Computed values

With PET-OMat-S (machine-learned potential), we obtain for H-phase Ti<sub>2</sub>AlC (3 GPa) an average volume per atom of 13.7 Å³ per atom.
Calculations on the indium lead silicide InPbSi (space group P6<sub>3</sub>/mmc, #194) with PBEsol yield an average volume per atom of 23.7 Å³ per atom.
With PET-OMAD-S (machine-learned potential), we obtain for the Pd-Sn compound PdSn (space group P6<sub>3</sub>/mmc, #194) an average volume per atom of 19.7 Å³ per atom. As measured, PdSn (Pnma) has a volume of 18.74 Å³/atom (diffraction).
Calculations on SnSi<sub>3</sub>C<sub>4</sub> (space group P-43m, #215) with PBEsol yield an average volume per atom of 11.6 Å³ per atom.
Calculations on the Au-Ag compound Au<sub>3</sub>Ag (space group Pmmn, #59) with PBE yield an average volume per atom of 18.3 Å³ per atom.
With r²SCAN, we obtain for β-Si<sub>3</sub>N<sub>4</sub> (space group P6<sub>3</sub>/m, #176) (9 GPa) an average volume per atom of 10.1 Å³ per atom. Experimentally, Si3N4 (P63/m) at ambient pressure has a volume of 10.40 Å³/atom (295 K, diffraction).
Calculations on InBNAs (space group Pmm2) with LDA yield an average volume per atom of 15.6 Å³ per atom.
Calculations on GeSi7 (space group P3m1) with PBEsol yield an average volume per atom of 20.3 Å³ per atom.
Calculations on LiInNCl (space group R3m, #160) with optB88-vdW yield an average volume per atom of 16.3 Å³ per atom.
Calculations on Hg (space group P6/mmm, #191) with PET-OMAD-S (machine-learned potential) (remark: doubtful: it relaxed to a cell whose proportions differ from the given one's by over 8%) yield an average volume per atom of 23.9 Å³ per atom. In the lab, Hg (P21/c) shows a volume of 45.13 Å³/atom (diffraction).
Calculations on the titanium nickel silicide Ti<sub>3</sub>NiSi<sub>8</sub> (space group Pm-3m, #221) with PBE yield an average volume per atom of 16.7 Å³ per atom.
With AM05, we obtain for HfAu (space group Pm-3m) an average volume per atom of 18.8 Å³ per atom.
With LDA, we obtain for the gallium lead telluride GaPbTe (space group R-3m, #166) an average volume per atom of 30.7 Å³ per atom.
With RPBE, we obtain for δ-TiN an average volume per atom of 9.8 Å³ per atom. In experiments on it, the volume is 9.51 Å³/atom (diffraction).
Calculations on the hafnium zirconium titanium sulfide HfZr<sub>2</sub>TiS<sub>8</sub> (space group P-4m2, #115) with SevenNet-0 (machine-learned potential) yield an average volume per atom of 20.0 Å³ per atom.
Calculations on the indium gallium zinc oxide InGaZnO<sub>4</sub> (space group R3m, #160) (-0.75% (0001) biaxial strain) with PET-OMAD-S+D3(BJ) (machine-learned potential) yield an average volume per atom of 11.4 Å³ per atom.
With PBEsol, we obtain for tetrataenite (NiFe) (relaxed from P4/mmm) an average volume per atom of 10.8 Å³ per atom. Experimentally, NiFe (P4/mmm) has a volume of 11.49 Å³/atom (diffraction).
With LDA, we obtain for the zirconium titanium silicide ZrTiSi<sub>4</sub> (space group F222, #22) (+2.4% (001) biaxial strain) an average volume per atom of 15.4 Å³ per atom.
With PBE, we obtain for ZrSiC<sub>2</sub> (space group P6<sub>3</sub>mc, #186) an average volume per atom of 13.5 Å³ per atom.
With r²SCAN, we obtain for Ga<sub>3</sub>BAs<sub>3</sub>Sb (space group Cm, #8) an average volume per atom of 21.8 Å³ per atom.
With optB88-vdW, we obtain for WMo2ReS8 (space group Pmm2) an average volume per atom of 18.4 Å³ per atom.
With PBEsol, we obtain for WCrCN (space group I-4m2) an average volume per atom of 9.4 Å³ per atom.
With PBEsol, we obtain for Ga<sub>2</sub>Al<sub>2</sub>SbAs<sub>3</sub> (space group Amm2, #38) (-0.75% strain applied along the [010] axis) an average volume per atom of 24.1 Å³ per atom.
With SevenNet-0 (machine-learned potential), we obtain for Ti6GaBSb (space group P-6) an average volume per atom of 16.1 Å³ per atom.
Calculations on cubic V<sub>3</sub>Si (+1% (111) biaxial strain) with PET-MAD-S 1.6 (machine-learned potential) yield an average volume per atom of 13.0 Å³ per atom. In the lab, unstrained V3Si (Pm-3n) shows a volume of 13.24 Å³/atom (diffraction).
With PW91, we obtain for dolomite-type MgB<sub>2</sub>SnO<sub>6</sub> an average volume per atom of 9.9 Å³ per atom. In experiments on it, the volume is 9.55 Å³/atom (diffraction).
With PET-MAD-S 1.6 (machine-learned potential), we obtain for SrPbHfTiO6 (space group Pmm2) an average volume per atom of 13.3 Å³ per atom.
With PBEsol, we obtain for AgNiAsCl (space group R3m) (at 10 GPa) an average volume per atom of 15.5 Å³ per atom.
Calculations on SnGe<sub>7</sub>Si<sub>4</sub> (space group P3m1, #156) with PET-MAD-S 1.6 (machine-learned potential) yield an average volume per atom of 22.9 Å³ per atom.
Calculations on the La-Ga compound LaGa<sub>2</sub> (space group P6/mmm, #191) with PBE yield an average volume per atom of 24.1 Å³ per atom. In experiments on LaGa2 (P6/mmm), the volume is 23.79 Å³/atom (diffraction).
Calculations on the cobalt zinc oxide CoZnO<sub>2</sub> (space group P3m1, #156) (+1.2% (0001) biaxial strain) with PET-OMat-S (machine-learned potential) yield an average volume per atom of 12.5 Å³ per atom.
Calculations on the vanadium titanium germanide VTiGe<sub>2</sub> (space group Cmmm, #65) with PET-OMAD-S (machine-learned potential) yield an average volume per atom of 14.7 Å³ per atom.